Calculations on Mg2Ge3S3Se2 in R-3m with DFT-PBEsol (remark: doubtful) yield a conduction-band effective mass of 0.21 m_e.
With DFT-PBEsol, we obtain for VFe4AlSi2 in R-3m (under biaxial strain of -0.75% in the (10-10) plane) a min. optical phonon freq. at Γ (imag. as negative) of 196.7 cm-1.
With DFT-r2SCAN, we obtain for K2LaYO4 in P2/m a total (electronic + ionic) dielectric constant of 16.1.
Calculations on BiGaF6 in R-3 ((11-20) in-plane biaxial strain of +1%, no out-of-plane cell relaxation) with DFT-HSE06 yield an avg. NN distance rNN of 1.944 Å, a smallest first-neighbour distance of bismuth of 2.265 Å and a d_max from Bi to its first coordination shell of 2.271 Å.
Calculations on Na2In2SeTe3 in C2 with DFT-r2SCAN yield a conduction-band effective mass of 0.24 m_e.
With PBEsol0+SOC, we obtain for SrAsH in P2_1/m an atomic volume of 21.6 A^3/atom.
With DFT-PBEsol, we obtain for Cs2KAt3 in P-3m1 (on the lattice of Rb2KAt3) a total (electronic + ionic) dielectric constant of 5.2.
Calculations on SnGe2SiO8 in C2/m with DFT (LDA) (remark: without LO-TO splitting) yield a highest Γ-point phonon frequency of 848 cm-1.
With DFT-r2SCAN, we obtain for WC-type zirconium monotelluride an elastic stiffness coefficient c33 of 200.3 GPa, an elastic stiffness coefficient c44 of 102.9 GPa, a Poisson's ratio (Hill) of 0.252, an isotropic aggregate VP of 4.888 km/s, a transverse sound velocity vt of the polycrystalline aggregate of 2.815 km/s and a Debye temperature from elastic wave velocities of 321.4 K.
With SevenNet-l3i5 (machine-learned potential), we obtain for Cs5HF4 in C2/m a Voigt–Reuss–Hill shear modulus of 8.70 GPa, a Hill-averaged Young's modulus of 21.89 GPa, a Poisson's ratio (Hill) of 0.257, an isotropic aggregate VP of 2.530 km/s, a transverse sound velocity vt of the polycrystalline aggregate of 1.446 km/s and a Debye temperature from elastic wave velocities of 154.7 K.
With DFT-PBEsol, we obtain for rubidium dibromoiodide (RbIBr2) in P6_3/mmc a calculated band-gap energy of 1.95 eV.
Calculations on Mg5S4Te in I-4m2 (+2% biaxial strain in the (001) plane, other dimensions held) with DFT-r2SCAN yield a total (electronic + ionic) dielectric constant of 7.0.
With r2SCAN+D3(BJ), we obtain for aluminium sulfide (Al2S3) in C2/m (under biaxial strain of -1% in the (001) plane) a calculated band-gap energy of 2.69 eV. As measured, unstrained Al2S3 (α, P61) has a band gap of 4.1 eV (300 K).
With r2SCAN+D3(BJ), we obtain for TaNb3S8 in R3m an E_f of -1.29 eV atom⁻¹.
Calculations on V2Ir3Mg in P4/mmm with LAK yield an E_f of -0.60 eV atom⁻¹.
Calculations on Nb2NiAl3 in P6_3/mmc with DFT-PBEsol yield an atomic volume of 14.6 A^3/atom.
With DFT-r2SCAN, we obtain for Y2ScAlO6 in C2/m an E_f of -3.69 eV atom⁻¹.
Calculations on CsZnBiF6 in P312 with DFT-PBEsol yield a min. optical phonon freq. at Γ (imag. as negative) of -33.41 cm-1, an average electronic part of the relative permittivity of 2.329, a zero-frequency electronic refractive index (directional average) of 1.526 and a signed birefringence (nε − nω) of -0.095.
Calculations on GdAlO3 in R-3c with LDA (VWN) yield a calculated band-gap energy of 2.94 eV. In the lab, GdAlO3 (Pnma) shows an optical gap of 7.08 eV (host exciton energy).
Calculations on NaCd2GaSe3S in Cm with DFT-HSE06 yield a calculated direct band gap of 2.192 eV.
With DFT-PBEsol, we obtain for La4Pd3O8 in I4/mmm (under biaxial strain of +0.8% in the (001) plane) (remark: without LO-TO splitting) a highest Γ-point phonon frequency of 571 cm-1.
Calculations on Au2Zn in Cmc21 with DFT-r2SCAN yield an atomic volume of 16.9 A^3/atom.
Calculations on TiNbMoSi in P4mm with DFT-PBEsol yield a min. optical phonon freq. at Γ (imag. as negative) of 157.9 cm-1, a basal-plane ρe-ph at 300 K of 29.41 micro-ohm cm, a ρc (phonon-limited, 300 K) of 41.49 micro-ohm cm, a λep of 0.591 and an electron MFP at 300 K of 3.377 nm.
Calculations on Ca4CoCuAg2N2 in I4/mmm with DFT-PBEsol yield a min. optical phonon freq. at Γ (imag. as negative) of 39.77 cm-1.
With DFT-HSE06, we obtain for Zr3HfCN3 in I4mm a density of electronic states g(E) within roughly 0.2 eV on either side of the Fermi level of 0.227 states/eV per atom.
With DFT-r2SCAN, we obtain for Mg2Zn3CdS2Se4 in P1 an E_f of -1.08 eV atom⁻¹.
With DFT-HSE06, we obtain for AlB3N4 in Pm (-1.5% uniaxial strain parallel to [001]) a calculated direct band gap of 5.015 eV.
With DFT (LDA), we obtain for B33 NiTi in Cmcm ((001) in-plane biaxial strain of -1.5%, no out-of-plane cell relaxation) a density of electronic states g(E) within roughly 0.2 eV on either side of the Fermi level of 0.712 states/eV per atom and a mean Fermi speed of 2.121 10⁵ m/s.
With SCAN, we obtain for MgGeSe2 in P-3m1 an E_f of -0.73 eV atom⁻¹.
With DFT-HSE06, we obtain for Pt2CdZn in Pmmm a density of electronic states g(E) within roughly 0.2 eV on either side of the Fermi level of 0.173 states/eV per atom and a mean Fermi speed of 12.67 10⁵ m/s.
Calculations on Heusler TiCo2Al ((001) in-plane biaxial strain of +3.6%, no out-of-plane cell relaxation) with EAM (force field) (remark: without LO-TO splitting) yield a highest Γ-point phonon frequency of 242 cm-1.
With DFT-r2SCAN, we obtain for In2GeBi2 in C2/m (remark: doubtful) a density of electronic states g(E) within roughly 0.2 eV on either side of the Fermi level of 0.363 states/eV per atom.